Computed values

PBE gives monoclinic K2O3Th (C2/m, monoclinic) an E_f of -2.59 eV atom⁻¹. r²SCAN predicts that cubic LiNiPdSi (F-43m, cubic) has an E_f of -0.54 eV atom⁻¹. HSE06 predicts that cubic F6TiZr (Fm-3m, cubic) has an E_f of -3.70 eV atom⁻¹. r2SCAN+rVV10 gives monoclinic Br2OTl4 (C2/m, monoclinic) an E_f of -0.73 eV atom⁻¹. r²SCAN predicts that rhombohedral O2RbTm (R-3m, rhombohedral) has an E_f of -3.03 eV atom⁻¹. PBE gives Cs3BO3 (P63/m) an E_f of -1.84 eV atom⁻¹. r2SCAN+U+rVV10 predicts that triclinic Ca2Cl4FeSe (P-1, triclinic) has an E_f of -2.09 eV atom⁻¹. PBE gives rhombohedral In3Pd4Tm (R-3m, rhombohedral) an E_f of -0.67 eV atom⁻¹. r2SCAN+U predicts that V2IBr5 (Cm) has an E_f of -0.97 eV atom⁻¹. r²SCAN gives orthorhombic FeIr3 (Pmm2, orthorhombic) an E_f of -0.08 eV atom⁻¹. r2SCAN+rVV10 gives orthorhombic K4PdSe4Te (Pmmm, orthorhombic) an E_f of -0.98 eV atom⁻¹. r²SCAN predicts that rhombohedral Co2MgNi3O8 (R-3m, rhombohedral) has an E_f of -1.46 eV atom⁻¹. PBE predicts that cubic O3Rb2Sn2 (I2_13, cubic) has an E_f of -1.41 eV atom⁻¹. vdW-DF-cx predicts that monoclinic Hg3ITe (C2/m, monoclinic) has an E_f of -0.09 eV atom⁻¹. r²SCAN gives monoclinic CuF9Tl7 (C2/m, monoclinic) an E_f of -1.82 eV atom⁻¹. r²SCAN gives cubic Al4Co8Fe3Ti (Pm-3m, cubic) an E_f of -0.43 eV atom⁻¹. PBE predicts that ZrCuSi2 (P4/nmm) has an E_f of -0.54 eV atom⁻¹. PBE gives monoclinic B3C7Sc2 (Pm, monoclinic) an E_f of -0.25 eV atom⁻¹. HSEsol gives tetragonal S4Zr (P4/nbm, tetragonal) an E_f of -1.04 eV atom⁻¹. r²SCAN gives orthorhombic CuRb2Se4Ta (Fddd, orthorhombic) an E_f of -1.13 eV atom⁻¹. r2SCAN+rVV10 predicts that trigonal Al2CaSbSe4 (P-3m1, trigonal) has an E_f of -1.13 eV atom⁻¹. r2SCAN+U predicts that rhombohedral CoLaO3 (non-spin-polarized) has an E_f of -2.53 eV atom⁻¹. In the lab, CoLaO3 (R-3c) shows a formation enthalpy of -1232 kJ/mol (powder, 298.15 K, acid solution calorimetry). r²SCAN predicts that tetragonal Ga2Np (I4_1/amd, tetragonal) has an E_f of -0.55 eV atom⁻¹. r2SCAN+rVV10 gives RbV2HSe2 (P4/mmm) an E_f of -1.01 eV atom⁻¹. PBE0 predicts that monoclinic F25SmSr3Zr4 (Cm, monoclinic) has an E_f of -4.05 eV atom⁻¹. HSE06 predicts that orthorhombic LaO3Sc (Pnma, orthorhombic) has an E_f of -3.68 eV atom⁻¹. r2SCAN+U+rVV10 gives rhombohedral HO2Rh (R3m, rhombohedral) (non-spin-polarized) an E_f of -1.03 eV atom⁻¹. r²SCAN predicts that monoclinic CuO6ReSr2 (P2_1/c, monoclinic) has an E_f of -2.24 eV atom⁻¹. PBE gives alpha-Ta5Si3 (I4/mcm) an E_f of -0.62 eV atom⁻¹. Experiment gives it a formation enthalpy of -439 kJ/mol (powder, Knudsen effusion or EMF measurements). r²SCAN gives orthorhombic ClLi3S (Pmc2_1, orthorhombic) an E_f of -1.65 eV atom⁻¹. r²SCAN predicts that monoclinic MoNaO6V (Cm, monoclinic) has an E_f of -2.31 eV atom⁻¹. r²SCAN predicts that orthorhombic Cu8K3S8 (Imm2, orthorhombic) has an E_f of -0.58 eV atom⁻¹.